Task: estimate the MACE-MPA-0 (machine-learned potential) result for TaNbAu6Zn4 (P4/mmm) ((1+1) SL).
Answer: cell volume per atom 16.6 Å³ per atom

Task: estimate the EAM (force field) result for Ti4Cu3Ni3 (Cmme) ((2+2) SL) (remark: doubtful: it relaxed to a cell whose proportions differ from the given one's by over 8%).
Answer: cell volume per atom 13.9 Å³ per atom

Q: What does HSE06 hybrid DFT give for ordered Hg0.5Zn0.5S (Cm)?
A: The cell volume per atom is 22.8 Å³ per atom.

When SiC (F-43m) is measured, the volume is 10.35 Å³/atom (diffraction).
Q: What does GFN1-xTB (tight binding) give for 3C-SiC (F-43m)?
A: The cell volume per atom is 11.3 Å³ per atom.

Task: estimate the PET-MAD-S 1.6 (machine-learned potential) result for BaCuGe2 (Cmcm).
Answer: cell volume per atom 22.5 Å³ per atom

In experiments on Co2FeGa (Fm-3m), the volume is 11.80 Å³/atom (diffraction).
Q: What does PET-OMat-S (machine-learned potential) give for full-Heusler Co2FeGa?
A: The cell volume per atom is 11.7 Å³ per atom.

In experiments on MgWO4 (P2/c), the volume is 11.00 Å³/atom (diffraction).
Q: What does r2SCAN meta-GGA give for wolframite-type MgWO4 (P2/c)?
A: The cell volume per atom is 10.9 Å³ per atom.

Q: What does rVV10+SOC give for YbPdPtPb (P4/mmm) ((2+2) SL)?
A: The cell volume per atom is 21.1 Å³ per atom.

Task: estimate the BEEF-vdW result for V4AlInC2 (P-6m2) ((1+1) SL).
Answer: cell volume per atom 12.8 Å³ per atom

Task: estimate the r2SCAN meta-GGA result for HfMn2Co2Zn (Imm2) (1 + 1 superlattice) (remark: not the ground state; doubtful: it relaxed to a cell whose proportions differ from the given one's by over 8%).
Answer: cell volume per atom 13.8 Å³ per atom

Task: estimate the r2SCAN meta-GGA result for Cs3Ag2I (P4/mmm).
Answer: cell volume per atom 46.0 Å³ per atom

Task: estimate the r2SCAN+rVV10 result for SnPbO2 (Pm) ((3+3) SL).
Answer: cell volume per atom 18.7 Å³ per atom

Q: What does HISS give for MgSc2O (R-3m)?
A: The cell volume per atom is 17.1 Å³ per atom.

Q: What does HSE06 hybrid DFT give for RbKH2S2O6 (P-1) (2 + 2 superlattice)?
A: The cell volume per atom is 15.0 Å³ per atom.

Task: estimate the SevenNet-0+D3(BJ) (machine-learned potential) result for LiNbO3-type ZnSnO3 (R3c).
Answer: cell volume per atom 11.5 Å³ per atom

Q: What does r2SCAN+D3(BJ) give for 3R-NbS2 (R3m)?
A: The cell volume per atom is 19.4 Å³ per atom.

Q: What does SCAN give for Zr3Ti3Sn2 (P-6m2) (1 + 1 superlattice)?
A: The cell volume per atom is 20.1 Å³ per atom.

Task: estimate the GGA-PBEsol result for LaBrClI (Pm) (3 + 3 superlattice).
Answer: cell volume per atom 30.8 Å³ per atom

Q: What does GGA-PBEsol give for Nb2W2C3 (C2/m)?
A: The cell volume per atom is 11.7 Å³ per atom.

Task: estimate the r2SCAN meta-GGA result for Ba3PtPd4Au4 (P2) ((2+2) SL).
Answer: cell volume per atom 21.6 Å³ per atom

Task: estimate the GGA-PBEsol result for MgAg2SnTe4 (P-42m).
Answer: cell volume per atom 32.6 Å³ per atom

Q: What does GGA-PBEsol give for KNaYb2Se4 (P-3m1) ((2+2) SL)?
A: The cell volume per atom is 25.8 Å³ per atom.

Q: What does SevenNet-0 (machine-learned potential) give for Ti4AlGaO2 (P-6m2) ((1+1) SL)?
A: The cell volume per atom is 13.0 Å³ per atom.

Q: What does r2SCAN meta-GGA give for CsRbMgCdSb2 (Pmm2) (1 + 1 superlattice)?
A: The cell volume per atom is 35.7 Å³ per atom.

Task: estimate the GGA-PBEsol result for Ta3Fe2 (I4/mmm).
Answer: cell volume per atom 14.9 Å³ per atom

Q: What does SevenNet-0 (machine-learned potential) give for ordered Sc0.5In0.5N (Pmn2_1) ((2+2) SL)?
A: The cell volume per atom is 15.4 Å³ per atom.

Q: What does HSE06 hybrid DFT give for Rb2SrCaP2 (P-4m2)?
A: The cell volume per atom is 35.2 Å³ per atom.

Q: What does HSE06 hybrid DFT give for TiIrRh (P2/c) ((2+2) SL)?
A: The cell volume per atom is 14.2 Å³ per atom.

Task: estimate the MS2 result for Cu2ScAlO4 (R-3m) (1 + 1 superlattice).
Answer: cell volume per atom 11.4 Å³ per atom

When WB2 (P6/mmm) is measured, the volume is 8.03 Å³/atom (diffraction).
Q: What does PET-MAD-S 1.6 (machine-learned potential) give for AlB2-type WB2 (P6/mmm)?
A: The cell volume per atom is 8.7 Å³ per atom.

Experiment gives PbSe (Fm-3m) a volume of 28.71 Å³/atom (diffraction).
Task: estimate the GGA-PBEsol result for rock-salt PbSe (Fm-3m).
Answer: cell volume per atom 28.4 Å³ per atom

Task: estimate the GGA-PBEsol result for ordered Mg0.5Cd0.5Te (Pmmm) ((3+3) SL).
Answer: cell volume per atom 26.3 Å³ per atom